Computed values

- Ca1 Mg1 O6 Sn2 [Imm2]: MACE-MPA-0+D3(BJ) (machine-learned potential) θ$_D$^el 538.3 K
- Cd1 La2 O6 V1 [R$\bar{3}$]: HSE lowest zone-center optical phonon frequency (negative if imaginary) -373.1 1/cm
- α-cristobalite SiO2 [P41212]: GGA-PBEsol second-order elastic constant C$_{33}$ 45.32 GPa, second-order elastic constant C$_{44}$ 71.09 GPa, Hill-averaged Poisson ratio -0.228, v$_L$ (polycrystal) 5.492 km/s, v$_t$ (polycrystal) 4.228 km/s, θ$_D$^el 546.4 K; vs observed: C33 = 42.4 GPa (Brillouin scattering), C44 = 67.2 GPa (Brillouin scattering), Poisson's ratio = -0.166 (α-cristobalite, 298 K, isotropic aggregate average from single-crystal elastic constants), Debye temperature = 475 K (cristobalite, low-temperature limit); SiO2 (phase not stated): longitudinal speed of sound = 5.9 km/s (ceramic, density 2.63 g/cm3, plate impact tests); SiO2 (α-quartz, P3121): transverse speed of sound = 3.94 km/s
- C1 Ge6 Si1 [R3m], -0.5% uniaxial deformation along [0001]: MS-B86bl DOS near E$_F$ (about ±0.2 eV) 0.060 states/eV per atom
- Ir2 Mo5 Ta1 [P$\bar{4}$m2]: rVV10 (remark: doubtful: it includes the strain energy of another functional's geometry) E$_f$ -0.14 eV atom⁻¹
- Cu2 S2 Se2 Si1 Zn1 [Fmm2], pressure: 4 GPa: r²SCAN V/N 18.6 Å³/atom
- Al5 Cu1 [P$\bar{6}$2m]: DFT-LDA V/N 14.9 Å³/atom
- Al2 Ga2 P3 Sb1 [R3m], sheared by +2.25% between the [0001] and [1$\bar{1}$00] axes: r²SCAN (remark: without LO-TO splitting) highest-frequency Γ mode without LO–TO splitting 448 1/cm
- Au3 Ca1 Cu2 [P6/mmm]: vdW-DF2 calculated band gap 0.00 eV
- Fe2 Mn2 Pd1 Pt1 [P2/m]: vdW-DF-cx (remark: not the ground state) DOS near E$_F$ (about ±0.2 eV) 0.925 states/eV per atom, spin polarisation near the Fermi level -27.32 %, largest atomic spin magnetic moment 3.392 μB
- Cu1 H6 Ir1 K2 [P$\bar{3}$m1], under biaxial strain of +1% in the (0001) plane: HSE V/N 14.5 Å³/atom
- Ag1 Cu3 Ir1 [Cm], under biaxial strain of +3.6% in the (001) plane: GGA-PBEsol lowest zone-center optical phonon frequency (negative if imaginary) 55.60 1/cm
- Ge6 Ta1 V2 [C222]: PET-OMat-S (machine-learned potential) VRH shear modulus G 88.85 GPa, E$_{VRH}$ 220.3 GPa, Hill-averaged Poisson ratio 0.240, v$_L$ (polycrystal) 5.494 km/s, v$_t$ (polycrystal) 3.215 km/s, θ$_D$^el 426.4 K
- YInAl2N4 [I-4], +4.5% biaxial strain in the (001) plane, other dimensions held: r²SCAN calculated band gap 1.76 eV
- H1 K2 Rb1 Te1 [P4/mmm]: r2SCAN0+SOC calculated band gap 4.24 eV
- Cd1 Cu1 In1 S3 [Cm]: TASK CBM effective mass 0.18 m_e
- Ge1 V1 W1 [P$\bar{6}$2m]: rev-vdW-DF2 DOS near E$_F$ (about ±0.2 eV) 0.619 states/eV per atom
- In3 Ru1 [P4$_2$/mnm], sheared by +1.2% between the [001] and [110] axes: HISS calculated band gap 0.58 eV
- F2 Ge1 Pb2 Te2 [P$\bar{4}$m2]: BLYP CBM effective mass 0.36 m_e
- RhCu5 [P4/mmm]: r²SCAN ρ$_{ab}$ (phonon-limited, 300 K) 6.037 μΩ·cm, c-axis ρ$_e$-ph at 300 K 10.94 μΩ·cm, electron-phonon interaction constant lambda 0.240, electronic MFP λ$_e$ (T = 300 K) 14.37 nm
- Hf1 Ni1 Zr2 [P4/mmm], lattice parameters set to HfZr$_2$Pd values: HSE lowest zone-center optical phonon frequency (negative if imaginary) 82.98 1/cm
- Al3 Pd2 Ru1 [P4/mmm]: r²SCAN V/N 13.8 Å³/atom
- Y2AuZn [P4/mmm]: rMS-RPBEl DOS near E$_F$ (about ±0.2 eV) 0.641 states/eV per atom, average band velocity magnitude at E$_F$ 4.259 10⁵ m/s
- Hg1 S4 Zn3 [P$\bar{4}$3m]: GGA-PBEsol (remark: doubtful) static ε$_r$ 11.2